First-principles data

Cs3Fr3H2Br4 [C2/m, No. 12] by r2SCAN (remark: without LO-TO splitting) => maximum zone-center phonon frequency (no LO-TO splitting) 528 1/cm
Hg2Be2STe3 [Pmm2, No. 25] by PET-OMAD-S+D3(BJ) (machine-learned potential) (remark: without LO-TO splitting) => maximum zone-center phonon frequency (no LO-TO splitting) 508 1/cm
MnVRb2F6 [Fm-3m, No. 225] by PBEsol (remark: without LO-TO splitting) => maximum zone-center phonon frequency (no LO-TO splitting) 463 1/cm
wurtzite AlAs [P63mc], at 2 GPa by r2SCAN (remark: without LO-TO splitting) => maximum zone-center phonon frequency (no LO-TO splitting) 377 1/cm; vs expt.: AlAs (zinc blende, F-43m) at ambient pressure: highest zone-centre phonon 363 cm⁻¹ (Raman)
alpha-GeTe [R3m, No. 160], under uniaxial strain of -1% in the [1-100] direction by MACE-MPA-0 (machine-learned potential) (remark: without LO-TO splitting) => maximum zone-center phonon frequency (no LO-TO splitting) 143 1/cm; vs expt.: unstrained GeTe (rhombohedral, R3m): highest zone-centre phonon 122 cm⁻¹ (A1 mode, Raman)
Ga2Al3N5 [R3m] by PET-OMat-S+D3(BJ) (machine-learned potential) (remark: without LO-TO splitting) => maximum zone-center phonon frequency (no LO-TO splitting) 821 1/cm
Ba3SiO [Imma, No. 74] by PBEsol (remark: without LO-TO splitting) => maximum zone-center phonon frequency (no LO-TO splitting) 310 1/cm
ZnNb3 [Pm-3n, No. 223] by PET-OMat-S (machine-learned potential) (remark: without LO-TO splitting) => maximum zone-center phonon frequency (no LO-TO splitting) 219 1/cm
CoMo [P4/mmm, No. 123], cell parameters taken from MoIr by PBEsol (remark: without LO-TO splitting) => maximum zone-center phonon frequency (no LO-TO splitting) 127 1/cm
ordered Mg0.6Zn0.4O [C2/m, No. 12] by PBEsol (remark: without LO-TO splitting) => maximum zone-center phonon frequency (no LO-TO splitting) 548 1/cm
In3NP2 [Imm2, No. 44] by r2SCAN (remark: without LO-TO splitting) => maximum zone-center phonon frequency (no LO-TO splitting) 512 1/cm
LaRu [P63/mmc] by MACE-MPA-0 (machine-learned potential) (remark: without LO-TO splitting) => maximum zone-center phonon frequency (no LO-TO splitting) 220 1/cm
LaKS2 [R-3m, No. 166], under uniaxial strain of -3% in the [1-100] direction by PBEsol (remark: without LO-TO splitting) => maximum zone-center phonon frequency (no LO-TO splitting) 244 1/cm
Ga2ZnCu2Se5 [Cm, No. 8] by r2SCAN (remark: without LO-TO splitting) => maximum zone-center phonon frequency (no LO-TO splitting) 267 1/cm
MgRbCl3 [Pm-3m, No. 221], biaxial ε∥ = -0.5%, (110) plane by r2SCAN (remark: without LO-TO splitting) => maximum zone-center phonon frequency (no LO-TO splitting) 279 1/cm
NaIrF6 [R-3] by CHGNet 0.3.0 (machine-learned potential) (remark: without LO-TO splitting) => maximum zone-center phonon frequency (no LO-TO splitting) 593 1/cm
CsScS2 [R-3m] by SevenNet-l3i5 (machine-learned potential) (remark: without LO-TO splitting) => maximum zone-center phonon frequency (no LO-TO splitting) 297 1/cm
CaAg2Ga3 [P6/mmm] by PBEsol (remark: without LO-TO splitting) => maximum zone-center phonon frequency (no LO-TO splitting) 232 1/cm
Ni2PdS4 [Cmmm], at 12 GPa by HSE06 (remark: without LO-TO splitting) => maximum zone-center phonon frequency (no LO-TO splitting) 358 1/cm
AlAgSe2 [P4_2/m, No. 84] by r2SCAN (remark: without LO-TO splitting) => maximum zone-center phonon frequency (no LO-TO splitting) 436 1/cm
Mg6Ni3RhCo2 [Immm, No. 71], biaxial ε∥ = +1%, (001) plane by PET-MAD-S 1.6 (machine-learned potential) (remark: without LO-TO splitting) => maximum zone-center phonon frequency (no LO-TO splitting) 335 1/cm
InSe [C2/m, No. 12], under uniaxial strain of -3% in the [001] direction by vdW-DF2 (remark: without LO-TO splitting) => maximum zone-center phonon frequency (no LO-TO splitting) 188 1/cm; vs expt.: unstrained InSe (gamma (layered), R3m): highest zone-centre phonon 227 cm⁻¹ (Raman)
ordered Ta0.125Nb0.875 [P4/mmm, No. 123], cell parameters taken from TaW7 by PBEsol (remark: without LO-TO splitting) => maximum zone-center phonon frequency (no LO-TO splitting) 256 1/cm
CuIn2Pt3 [P-3m1, No. 164] by PET-OMAD-S (machine-learned potential) (remark: without LO-TO splitting) => maximum zone-center phonon frequency (no LO-TO splitting) 229 1/cm
Li2SiS3 [Cmc2_1, No. 36], under 4 GPa pressure by r2SCAN (remark: without LO-TO splitting) => maximum zone-center phonon frequency (no LO-TO splitting) 616 1/cm
CaZn2GaSi [I4mm] by HSE06 (remark: without LO-TO splitting) => maximum zone-center phonon frequency (no LO-TO splitting) 350 1/cm
rock-salt NbC [Fm-3m], +1.5% uniaxial strain along [111] by MEAM (force field) (remark: without LO-TO splitting) => maximum zone-center phonon frequency (no LO-TO splitting) 534 1/cm; vs expt.: unstrained NbC (Fm-3m): zone-centre TO phonon 17 THz (zone-centre optical mode, TO and LO not distinguished)
GaAl5SbAs5 [P3m1], -3% biaxial strain in the (0001) plane by r2SCAN (remark: without LO-TO splitting) => maximum zone-center phonon frequency (no LO-TO splitting) 405 1/cm
TiVMoPt [F-43m] by PBEsol (remark: without LO-TO splitting) => maximum zone-center phonon frequency (no LO-TO splitting) 249 1/cm
CuV3N [Pm-3m, No. 221], cell parameters taken from Co3CuN by HSE06 (remark: without LO-TO splitting) => maximum zone-center phonon frequency (no LO-TO splitting) 893 1/cm
HfO2 [Pca2_1, No. 29], [100], [010] shear strain component = +1.2% by r2SCAN (remark: without LO-TO splitting) => maximum zone-center phonon frequency (no LO-TO splitting) 742 1/cm; vs expt.: unstrained HfO2 (monoclinic, P21/c): highest zone-centre phonon 774 cm⁻¹ (highest Raman-active mode, Raman spectroscopy)
TaLi7O6 [R3, No. 146], biaxial ε∥ = -1.2%, (0001) plane by PBEsol (remark: without LO-TO splitting) => maximum zone-center phonon frequency (no LO-TO splitting) 752 1/cm